DFT results

crystal; symmetry; system; theory; remark; result; lab value
In2S3; P21/m; -; PBEsol; -; In-site bond length averaged over the 6 nearest neighbours 2.666 Å; -
MnFe3PtNi; Pmm2, #25; at 2.5 GPa; HSE12; -; magnetization M 2.36 μB/atom; -
Pb2Te2Se; Cmcm; -; SevenNet-l3i5 (machine-learned potential); without LO-TO splitting; ω_max(Γ) 124 1/cm; -
In4SeS; Amm2; +0.5% biaxial strain in the (001) plane; HSE06; -; computed electronic band gap 0.00 eV; -
SnTaO3; C2, #5; +1.6% biaxial strain in the (100) plane; r²SCAN; -; volume 17.1 Å3/atom; unstrained SnTaO3 (Pm-3m): volume 11.68 Å³/atom (diffraction)
K2PdBr3Cl; Amm2; -; r²SCAN; -; CBM effective mass 0.85 mₑ; -
GaAl3N3As; P3m1; -; PBEsol+SOC; -; DOS within ~0.2 eV of EF 0.126 states/eV per atom; -
Au; -; -2.4% uniaxial strain along [110]; MS1; -; computed electronic band gap 0.00 eV; unstrained Au (Fm-3m): band gap 0 eV (a metal, no gap)
Hf3TiS8; R-3m, #166; -; LDA; doubtful: the gap is so narrow that the bands may be inverted; CBM effective mass 0.43 mₑ; -
Nb6Co7; R-3m; on the lattice of Nb6Pd7; r²SCAN; -; computed electronic band gap 0.00 eV; -
Sc2Zr2Se3S3; Pm; -; r2SCAN+SOC; doubtful; DOS within ~0.2 eV of EF 0.267 states/eV per atom; -
C5Cl3MnO5Sn; P21/c, #14; +1% biaxial strain in the (001) plane; LDA; -; CBM effective mass 1.66 mₑ; -
SrPb2Se3; Immm, #71; -; PBEsol; -; "lowest zone-center optical phonon frequency (negative if imaginary) 47.64 1/cm; direction-averaged optical dielectric constant 12.60; orientationally averaged refractive index in the long-wavelength limit 3.549"; -
GaBr2; C2/m, #12; at 6 GPa; GW (G₀W₀@r2SCAN); -; computed electronic band gap 4.35 eV; -
TiNi6Ge6; P6/mmm, #191; -; HSE06; -; computed electronic band gap 0.00 eV; -
Y2Mn2Ga2B; C2/m, #12; -0.5% biaxial strain in the (100) plane; HSE06; -; volume 16.5 Å3/atom; -
Ni3AgCu2Au2; R3m, #160; -; WC; -; DOS within ~0.2 eV of EF 0.854 states/eV per atom; -
C26H16; P-1; at 1 GPa; r2SCAN+D3(BJ); doubtful: two programs disagree under rVV10; "lattice constant a 6.384 Å; dilatation ΔV/V -7.002 %"; C26H16 (P-1): a = 6.292, b = 7.673, c = 16.424 Å (single crystal, 123 K, single-crystal X-ray diffraction, on the paper's own axes)
CrRu3; Pm-3m, #221; -; BLYP; -; "DOS within ~0.2 eV of EF 1.117 states/eV per atom; mean magnitude of the group velocity on the Fermi surface 4.333 10⁵ m/s"; -
Al4ZrGeS10; Amm2, #38; +0.5% biaxial strain in the (100) plane; TASK; -; mh* (harmonic average over directions) 0.564 mₑ; -
C4H10Cl2N10Zn; C2/c, #15; at 16 GPa; rVV10; -; volume 7.8 Å3/atom; C4H10Cl2N10Zn (C2/c) at ambient pressure: volume 11.06 Å³/atom (120 K, diffraction)
Pb5CdS3Te3; P3m1, #156; -; PBEsol; -; volume 28.2 Å3/atom; -
Ti2WAl2; C2/m, #12; -; HSE06; -; Debye temperature from elastic constants 431.7 K; -
Na2ZrSeO6; R-3, #148; +2% biaxial strain in the (0001) plane; PBEsol; -; volume 11.4 Å3/atom; -